DFT results

Calculations on Co$_{2}$Pd$_{3}$Si$_{10}$ in I4/mmm, No. 139 with DFT (PBEsol) yield a volume of 14.3 Å³/atom.
Calculations on trigonal Al4S2SeTe in P3m1 (at a pressure of 3 GPa) with rVV10 yield a volume of 23.6 Å³/atom.
Calculations on Mn$_{2}$STe in R-3m, No. 166 with DFT (PBE) (remark: not the ground state) yield a volume of 19.3 Å³/atom.
With PET-OMat-S (machine-learned potential), we obtain for HfTi$_{2}$ in C2/m, No. 12 (under uniaxial strain of -2.4% in the [001] direction) a volume of 18.9 Å³/atom.
Calculations on In$_{2}$AuSb$_{3}$ in Cm, No. 8 (P1 site ordering) with PET-OMat-S (machine-learned potential) yield a volume of 34.2 Å³/atom.
Calculations on In$_{4}$TeSe$_{2}$S in P3m1, No. 156 with PET-MAD-S 1.6+D3(BJ) (machine-learned potential) yield a volume of 30.0 Å³/atom.
With DFT (PBE), we obtain for CuBiOTe in P4/nmm, No. 129 ((001)-plane biaxial strain: -0.5%) a volume of 20.0 Å³/atom.
With DFT (PBE), we obtain for Ba2AlTaO6 in P4/mmm a volume of 13.3 Å³/atom.
Calculations on Ba2ZrTiO6 in Pmm2 (at 12 GPa) with MACE-MPA-0 (machine-learned potential) yield a volume of 13.4 Å³/atom.
Calculations on SnGeSi8 in R3m (+0.75% biaxial strain in the (0001) plane) with DFT (PBE) yield a volume of 22.3 Å³/atom.
With DFT-LDA, we obtain for Ta$_{2}$Nb$_{2}$VMoN$_{6}$ in P-6, No. 174 a volume of 10.6 Å³/atom.
Calculations on MgZn$_{2}$Se$_{3}$ in Imm2, No. 44 with RPBE yield a volume of 25.6 Å³/atom.
With GFN1-xTB (tight binding), we obtain for GeSi3C4 in Cm (-1% biaxial strain in the (001) plane) a volume of 11.6 Å³/atom.
Calculations on Al$_{5}$InN$_{6}$ in P31m, No. 157 ((0001)-plane biaxial strain: -1.5%) with PBEsol+D3(BJ) yield a volume of 10.8 Å³/atom.
With DFT (PBEsol), we obtain for YCoGa5 in P4/mmm a volume of 16.8 Å³/atom.
Calculations on HfTi$_{4}$V$_{2}$N$_{7}$ in R3m, No. 160 with SevenNet-l3i5 (machine-learned potential) yield a volume of 9.6 Å³/atom.
With MS2, we obtain for L21 Cu$_{2}$NiSn a volume of 13.1 Å³/atom. Experimentally, Cu2NiSn (Fm-3m) has a volume of 13.26 Å³/atom (diffraction).
With DFT (PBEsol), we obtain for NiCo2Te4 in Fd-3m a volume of 20.3 Å³/atom.
With PET-OMat-S (machine-learned potential), we obtain for BaSb$_{2}$ in P2$_{1}$/m, No. 11 a volume of 36.4 Å³/atom.
Calculations on BiP$_{3}$Se$_{2}$Te$_{4}$ in Imm2, No. 44 (under 4 GPa) with DFT (PBEsol) yield a volume of 23.0 Å³/atom.
Calculations on PtNi$_{3}$Ge$_{4}$ in Pm, No. 6 ((100)-plane biaxial strain: +1.5%) with MACE-MPA-0 (machine-learned potential) yield a volume of 14.8 Å³/atom.
With DFT (PBE), we obtain for Sc2Fe3Si in P63/mmc a volume of 14.1 Å³/atom.
Calculations on HfZrSiO$_{6}$ in P3m1, No. 156 with MACE-MPA-0 (machine-learned potential) yield a volume of 10.1 Å³/atom.
Calculations on Ru$_{5}$Co in P-6m2, No. 187 with DFT-LDA yield a volume of 12.7 Å³/atom.